{"formula": "vacancy-ordered double perovskite Rb2PtCl6", "sg": "Fm-3m, No. 225", "case": "-0.5% isotropic strain within the (001) plane", "experiment": "unstrained Rb2PtCl6 (Fm-3m): refractive index 1.817 (powder, at 589 nm, grain immersion in white light)", "xc": "DFT-PBEsol", "lowest optical phonon at the zone centre (negative if imaginary) [cm⁻¹]": 43.12, "mean electronic relative permittivity": 3.363, "long-wavelength refractive index (mean over directions)": 1.834, "birefringence (extraordinary less ordinary index)": -0.001}
{"formula": "MoWFe2As4", "sg": "Pm", "xc": "DFT-HSE06", "net moment [μB/atom]": 0.68}
{"formula": "V11Co", "sg": "Immm, No. 71", "xc": "DFT-r2SCAN", "volume [Å³/atom]": 12.9}
{"formula": "CoPdTi2", "sg": "Pm, No. 6", "xc": "MACE-MPA-0 (machine-learned potential)", "remark": "doubtful", "volume [Å³/atom]": 14.6}
{"formula": "Ru2PdNi3GeSi2", "sg": "Amm2", "case": "Amm2 order with 33% unlike pairs", "xc": "DFT-PBEsol", "computed band gap [eV]": 0.00}
{"formula": "InAlCl6", "sg": "C2", "case": "+0.5% uniaxial strain along [100]", "xc": "rev-vdW-DF2", "onset of strong absorption (10 per μm) [eV]": 3.929, "reflectance at 589 nm [%]": 11.33, "refractive index at 589 nm": 2.015, "extinction coefficient at 589 nm": 0.000, "refractive index at 193 nm": 2.237, "extinction coefficient at 193 nm": 0.403}
{"formula": "Y4N2STeSe", "sg": "P-1, No. 2", "case": "ordering with P-1 symmetry, 80% of pairs unlike", "xc": "DFT-PBEsol", "remark": "doubtful", "hole mass (harmonic mean over directions) [m_e]": 0.457}
{"formula": "InAlSe2", "sg": "Cm", "xc": "DFT-r2SCAN", "shear modulus (Hill average) [GPa]": 13.77, "Young's modulus (Hill average) [GPa]": 33.71, "Poisson's ratio (Hill average)": 0.225, "longitudinal speed of sound in a polycrystal [km/s]": 2.934, "transverse speed of sound in a polycrystal [km/s]": 1.749}
{"formula": "Mg2MoO5", "sg": "Cmcm", "xc": "GLLB-SC", "hole mass (harmonic mean over directions) [m_e]": 2.022}
{"formula": "CdZnSeTe", "sg": "P4/nmm, No. 129", "xc": "PET-MAD-S 1.6 (machine-learned potential)", "energy of formation [eV/atom]": -0.45}
{"formula": "LuAl2CNO", "sg": "R-3m, No. 166", "xc": "DFT-r2SCAN", "volume [Å³/atom]": 11.8}
{"formula": "Fe2ZnGa", "sg": "I4/mmm, No. 139", "xc": "PET-OMat-S (machine-learned potential)", "volume [Å³/atom]": 12.9}
{"formula": "VZrS2Se2", "sg": "P-3m1", "xc": "DFT-r2SCAN", "net moment [μB/atom]": 0.18}
{"formula": "C4H5N3O2", "sg": "P1, No. 1", "xc": "HSE06+D3", "remark": "doubtful", "mean electron mass [m_e]": 2.65}
{"formula": "Gd3SnC", "sg": "Pm-3m, No. 221", "xc": "DFT-PBEsol", "energy of formation [eV/atom]": -0.67}
{"formula": "alpha-CF4", "case": "at 2 gigapascals", "experiment": "CF4 (C2/c): a = 8.435, b = 4.32, c = 8.48 Å (diffraction, on the paper's own axes)", "xc": "HSE06+D3", "remark": "doubtful: the pseudopotential, basis or grid may have caused an error", "lattice constant a [Å]": 8.120, "lattice constant b [Å]": 4.050, "lattice constant c [Å]": 7.874, "density [g/cm³]": 2.577, "change in volume [%]": -14.19}
{"formula": "MnIrO4", "sg": "P2/m", "xc": "rVV10", "density of states within about 0.2 eV of the Fermi level [states/eV per atom]": 0.477, "spin polarisation near the Fermi level [%]": 44.94, "largest spin moment on one atom [μB]": 2.624, "energy relative to the P21 structure [meV/atom]": 0.54}
{"formula": "Pd2CoIn", "sg": "P4/mmm, No. 123", "xc": "DFT-HSE06", "volume [Å³/atom]": 15.7}
{"formula": "ordered Sn0.5Si0.3Ge0.2", "sg": "Cm, No. 8", "xc": "DFT-PBEsol", "volume [Å³/atom]": 27.4}
{"formula": "Y2AuPd3", "sg": "P4mm", "case": "+0.5% uniaxial strain along [100]", "xc": "DFT-HSE06", "volume [Å³/atom]": 19.7}
{"formula": "BaCaAl4Se4Te4", "sg": "C222, No. 21", "case": "+1.5% axial strain in the [010] direction", "xc": "PET-OMAD-S (machine-learned potential)", "volume [Å³/atom]": 29.9}
{"formula": "Cd3Zn2Se4Te", "sg": "R3m, No. 160", "xc": "DFT-r2SCAN", "bulk modulus [GPa]": 52}
{"formula": "CsRbO2", "sg": "C2221", "case": "C2 order with 75% unlike pairs", "xc": "DFT-HSE06", "computed band gap [eV]": 3.33}
{"formula": "C10H8As3O6Ta", "sg": "C2", "xc": "r2SCAN+D3(BJ)", "volume [Å³/atom]": 13.4}